Computed values

Crystal; Space group; expt.; Functional; Result
BeLiB4N5; C2/c; -; HSE06; computed smallest direct band-gap energy Eg,dir 5.23 eV
ZrBa2Ge2O8; P4bm; -; r²SCAN; volume 16.5 Å³/atom
IrYGe2; Immm; -; r²SCAN; computed energy gap 0.00 eV
SrPbO3; Cmcm; SrPbO3 (Pnma): formation enthalpy = -949.4 kJ/mol, or -1.968 eV/atom (powder, 298.15 K, isoperibol solution calorimetry in 6M HCl); r²SCAN; formation enthalpy -1.91 eV per atom
FeWGe; F-43m; -; r²SCAN; volume 14.6 Å³/atom
InBiLi2S4; Imma; -; r²SCAN, of the electrons alone, at long wavelengths; "n 2.717; refractive index anisotropy (Δn) 0.122"
ScAlSe3; C2/m; -; r²SCAN; "optical permittivity ε_opt 6.96; min. optical phonon freq. 47 1/cm; highest zone-centre phonon wavenumber with the longitudinal-optical (LO) correction 422 1/cm; summed width of the hyperbolic frequency windows 205 1/cm; lowest IR-active phonon frequency 47 1/cm"
GaNb4ScSi3; P21; -; r²SCAN; "density 6.38 g cm⁻³; energy relative to competing phases 15 meV/atom; cohesive energy of the solid 5.91 eV per atom; DOS at EF 0.15 per eV per atom"